DFT results

Calculations on Fe₇Si₂O₁₂ [C2/c] with r²SCAN yield a volume of 10.1 Å³/atom.

With r²SCAN, we obtain for UCo2Ge2 [I4/mmm] (+0.8% biaxial strain in the (001) plane) (remark: doubtful) a volume of 16.1 Å³/atom. As measured, unstrained UCo2Ge2 (I4/mmm) has a volume of 15.81 Å³/atom (diffraction).

With r²SCAN, we obtain for the zirconium indium carbide Zr₂In₂C [R3̄m] a volume of 20.2 Å³/atom.

Calculations on LiLa₂AuO₂Te₂ [P4̄m2] with TM yield a volume of 21.1 Å³/atom.

With PET-OMat-S (machine-learned potential), we obtain for ZnInGaSnN₄ [Pm] a volume of 13.9 Å³/atom.

With SevenNet-l3i5 (machine-learned potential), we obtain for Ga₂B₃N₃P₂ [I4̄m2] (at 3 GPa) a volume of 9.7 Å³/atom.

With HSE06, we obtain for the lead zinc tungsten oxide Pb₂ZnWO₆ [I4/m] (at 3 GPa) a volume of 12.6 Å³/atom.

Calculations on Zn₅SeTe₄ [I4̄] with GGA-PBEsol yield a volume of 26.8 Å³/atom.

With r²SCAN, we obtain for the titanium nickel sulfide Ti₆NiS₂ [P6̄2m] a volume of 14.5 Å³/atom.

Calculations on Zr2CoGe [P21/m] with r²SCAN yield a volume of 17.8 Å³/atom.

With GGA-PBEsol, we obtain for the vanadium manganese aluminum carbide V₃MnAl₂C₂ [P3m1] a volume of 11.6 Å³/atom.

Calculations on intermetallic V₉Re₄ [R3̄m] with GGA-PBEsol yield a volume of 13.3 Å³/atom.

Calculations on Ba2ZrPdO6 [Fm-3m] with HSE06 yield a volume of 13.6 Å³/atom.

Calculations on the lead mercury sulfide PbHg₂S₃ [P3m1] with GGA-PBEsol (remark: doubtful: two programs disagree under PBEsol) yield a volume of 28.2 Å³/atom.

Calculations on Ca4Pd3PtZn2 [C2] with GGA-PBEsol yield a volume of 20.6 Å³/atom.

Calculations on C23H6F10O2S2 [P-1] (at 2 GPa) with rVV10 yield a volume of 10.3 Å³/atom. Experimentally, C23H6F10O2S2 (P-1) at ambient pressure has a volume of 12.06 Å³/atom (293 K, diffraction).

With LDA, we obtain for the lithium platinum hydride Li₂PtH₆ [Fm3̄m] (+2% uniaxial strain along [110]) a volume of 7.8 Å³/atom.

With SevenNet-0 (machine-learned potential), we obtain for Zr₄NbC₃N₂ [R3̄m] a volume of 12.4 Å³/atom.

With GGA-PBEsol, we obtain for Hf₃ScGe₄Sb₄ [P1̄] a volume of 20.3 Å³/atom.

Calculations on La6TiNbBi10 [P-31m] (-1% biaxial strain in the (0001) plane) with PET-OMAD-S (machine-learned potential) yield a volume of 28.5 Å³/atom.

With HSE12, we obtain for Li3LaAs2 [P-3m1] a volume of 19.1 Å³/atom.

Calculations on intermetallic Y₃ZrRh₄ [P4/mmm] (-2% biaxial strain in the (001) plane) with GGA-PBEsol yield a volume of 18.5 Å³/atom.

Calculations on the nickel thallium telluride NiTlTe [C2/m] with r²SCAN yield a volume of 25.0 Å³/atom.

Calculations on SrSc₂S₃O [Cmc2₁] (+2.25% biaxial strain in the (001) plane) with PET-OMat-S+D3(BJ) (machine-learned potential) yield a volume of 19.5 Å³/atom.